Computed values

Q: What does HSE06@PBE give for the cesium rubidium cadmium fluoride CsRbCd$_2$F$_6$ (Fm$\bar{3}$m)?
A: The computed energy gap is 5.10 eV.

Q: What does HSE06@PBE give for MgSO4 (Cmcm)?
A: The computed energy gap is 7.74 eV.

Q: What does DFT (PBE) give for a sheet of GeBiSbTe4 (+2.4% biaxial strain in its plane)?
A: The mean distance to the closest neighbouring atom is 3.017 Å, the thickness d from the bottommost to the topmost atom is 11.03 Å, the shortest Ge nearest-neighbour distance is 2.867 Å and the maximum first-shell bond length around germanium is 2.889 Å.

Task: estimate the r2SCAN meta-GGA result for Sc$_2$GeHfO$_7$ (Cm) (-1% biaxial strain in the (001) plane).
Answer: maximum first-shell bond length around germanium 1.794 Å and lattice strain Δd/d$_0$ of the (001) planes 0.944 %

Task: estimate the DFT (PBE) result for a sheet of NaNbCl6 (-1.5% biaxial strain in its plane).
Answer: electron affinity χ 5.36 eV

Task: estimate the DFT (PBE) result for YCd$_4$PO$_4$ (P4/mmm).
Answer: ρ 6.214 g/cm³, mean distance to the closest neighbouring atom 2.344 Å, lattice parameter a 4.658 Å, cell parameter along the c axis 7.804 Å and ⟨d⟩ from the P site to its 8 NNs 2.816 Å

Task: estimate the AM05 result for SrZrO$_3$ (strontium zirconate) (Imma) (on the lattice of SrRuO3).
Answer: computed minimum direct band gap 3.786 eV

Task: estimate the DFT (PBEsol) result for TaNb2N3 (Amm2) (+1.5% uniaxial strain along [100]).
Answer: mean atomic volume 10.8 A^3/atom

Q: What does PBE0@PBE give for YInGa$_4$Al$_2$N$_8$ (Pm) (-1.2% uniaxial strain along [100])?
A: The computed energy gap is 3.32 eV.

Q: What does DFT (PBEsol) give for YLuAl₂O₆ (I4̄2m)?
A: The electron band mass is 0.68 mₑ.

Task: estimate the SevenNet-l3i5 (machine-learned potential) result for the aluminum indium nitride AlIn$_5$N$_6$ (Cm).
Answer: lowest optical phonon frequency at Γ (imaginary shown as negative) 87.34 cm^-1

Q: What does AM05 give for the hafnium niobium nitride Hf$_2$NbN$_3$ (P$\bar{3}$m1)?
A: The mean atomic volume is 11.1 A^3/atom.

Task: estimate the DFT (PBE) result for GaSc6AlN8 (Pmm2).
Answer: ρ 4.516 g/cm³, mean distance to the closest neighbouring atom 2.189 Å, lattice parameter a 3.135 Å, cell parameter along the b axis 4.496 Å, cell parameter along the c axis 12.48 Å and ⟨d⟩ from the Ga site to its 6 NNs 2.202 Å

Task: estimate the r²SCANh result for zinc-blende mercury selenide (F$\bar{4}$3m) (+2.4% biaxial strain in the (111) plane) (remark: doubtful: the step to a band edge, which was taken from another method's bands, may not hold here).
Answer: computed minimum direct band gap 0.270 eV
Experiment gives unstrained HgSe (F-43m) a band gap of 0.0 eV (zero-gap material).

Q: What does DFT (PBEsol) give for Ga$_4$SbAs$_2$P (P$\bar{4}$2m) (+3% biaxial strain in the (001) plane)?
A: The mean atomic volume is 24.4 A^3/atom.

Task: estimate the SevenNet-0 (machine-learned potential) result for Rb2PtF6 (P-3m1).
Answer: ΔH$_f$ -2.12 eV/atom

Q: What does DFT (PBE) give for the scandium platinum boride ScPt$_3$B (Pm$\bar{3}$m) (remark: doubtful: the cell is unstable against strain in DFT)?
A: The c$_{11}$ is 291.1 GPa, the c$_{12}$ is 136.9 GPa and the c$_{44}$ is -22.20 GPa.

Task: estimate the DFT (PBE) result for Na2CO3 (C2/m) (+1% biaxial strain in the (010) plane) (remark: without LO-TO splitting).
Answer: highest optical phonon frequency at Γ 1398 cm^-1
When Na2CO3 (C2/m) is measured, the highest zone-centre phonon is 1425 cm⁻¹ (film, 80 K, infrared absorption).

Task: estimate the PET-OMat-S (machine-learned potential) result for cubic perovskite thallium manganese fluoride (+1.5% uniaxial strain along [001]).
Answer: mean atomic volume 16.2 A^3/atom

Q: What does DFT (PBE) give for Nb3VSe4Te4 (P3m1) (+1% biaxial strain in the (10-10) plane)?
A: The largest on-site spin moment is 1.144 Bohr magnetons.

Q: What does HSE06@PBE give for ZrSi3O8 (P-4m2)?
A: The computed minimum direct band gap is 6.436 eV.

Q: What does MACE-MPA-0 (machine-learned potential) give for Mn$_6$PbGeC$_2$ (P4/mmm)?
A: The mean atomic volume is 12.4 A^3/atom.

Task: estimate the DFT (PBEsol) result for Na2TaNbO6 (P4/mmm) (-4.5% biaxial strain in the (001) plane, other dimensions held) (remark: doubtful).
Answer: electron band mass 0.36 mₑ

Task: estimate the PBE0 result for In$_4$O$_4$SeS (P$\bar{6}$m2) (+1% biaxial strain in the (0001) plane).
Answer: computed energy gap 0.75 eV